DFT results

crystal & space group & system & theory & remark & result & observed \\
\hline
cubic F6 Sr1 Zr1 & Fm-3m, No. 225 & - & HSE06 & - & volume 21.8 A^3/atom & - \\
layered LiNbO$_2$ & - & (11-20) in-plane biaxial strain of +1.6% & LDA & - & volume 9.4 A^3/atom & unstrained LiNbO2 (P63/mmc): volume = 9.66 Å³/atom (diffraction) \\
trigonal Ba1 Fe1 O6 Te1 & P312, No. 149 & - & PBEsol+U & - & volume 14.8 A^3/atom & - \\
AlB2-type VB2 & P6/mmm & - & r²SCAN & - & a-axis lattice constant 2.985 angstrom; length of lattice vector c 3.014 angstrom; density 5.180 g/cm³; average distance from each atom to its closest neighbor 1.912 angstrom; shortest V–neighbor distance in the first coordination shell 2.289 angstrom; maximum first-shell bond length around vanadium 2.289 angstrom & a = 2.998, c = 3.057 Å (AlB2 type), density = 5.1 g/cm³ (hexagonal, theoretical density) \\
trigonal As4 Cu2 Mg2 Sr3 & P-3m1, No. 164 & - & PET-OMat-S (machine-learned potential) & - & second-order elastic constant C$_{44}$ 35.19 GPa; Poisson's ratio ν$_H$ in the Hill approximation 0.208; longitudinal sound velocity v$_l$ (polycrystalline) 4.673 km/s; polycrystalline shear wave velocity 2.837 km/s; elastic-constant Debye temperature T$_D$ 323.9 K & - \\
Ba3Al2WO9 & P-3m1 & - & r²SCAN & - & volume 12.4 A^3/atom & - \\
rhombohedral As1 Cd4 P2 Rb1 & R-3m, No. 166 & (0001) in-plane biaxial strain of +0.5% & HSE06 & - & calculated minimum direct energy gap 0.532 eV & - \\
Sn3Pb3Si2 & P3m1 & -0.5% biaxial strain in the (0001) plane & HSE06 & - & calculated band gap E$_g$ 0.00 eV & - \\
tetragonal Li5 P1 S1 & P4/mmm, No. 123 & uniaxial [001] strain of +1.6% & PBEsol & - & total energy per atom referenced to zero strain 0.659 meV atom⁻¹; applied uniaxial stress (σ > 0 for tension) 0.954 GPa & - \\
tetragonal Mo1 Nb2 & I4/mmm, No. 139 & - & OFR2 & - & DOS within ~0.2 eV of E$_F$ 0.928 states/eV per atom; average electron speed at the Fermi level 5.191 10⁵ m/s & - \\
InSnF5 & Immm & -0.75% biaxial strain in the (001) plane & WC & - & calculated band gap E$_g$ 2.12 eV & - \\
tetragonal In3 Na1 P2 Te2 & P-4m2, No. 115 & -3% biaxial (001) strain at constant perpendicular cell length & PBEsol & without LO-TO splitting & ω$_{max}$(Γ) 328 cm⁻¹ & - \\
Ca2H2BrI & P4mm & - & r²SCAN & without LO-TO splitting & ω$_{max}$(Γ) 1009 cm⁻¹ & - \\
tetragonal Ga5 In2 P7 & I-4m2, No. 119 & - & PBEsol & without LO-TO splitting & ω$_{max}$(Γ) 371 cm⁻¹ & - \\
monoclinic Ca2 N2 S1 & C2/c, No. 15 & uniaxial [010] strain of +0.8% & SevenNet-l3i5 (machine-learned potential) & - & volume 17.6 A^3/atom & - \\
monoclinic ordered PbCdSe$_{1.5}$Te$_{0.5}$ & Pm, No. 6 & - & GW (G0W0 from r²SCAN) & - & calculated minimum direct energy gap 1.886 eV & - \\